{"formula": "WOBr4", "sg": "P1", "xc": "rVV10", "volume [Å³/atom]": 26.3}
{"formula": "hexagonal diamond Si", "sg": "P63/mmc", "lab value": "Si (Fd-3m): volume 20.02 Å³/atom (diffraction)", "xc": "DFT-PBEsol", "volume [Å³/atom]": 20.1}
{"formula": "PbMg5Se6", "sg": "C2/m", "xc": "SevenNet-l3i5 (machine-learned potential)", "volume [Å³/atom]": 22.5}
{"formula": "Sb2Se3", "sg": "P21/m", "lab value": "Sb2Se3 (Pnma): volume 27.09 Å³/atom (diffraction)", "xc": "DFT-r2SCAN", "volume [Å³/atom]": 29.8}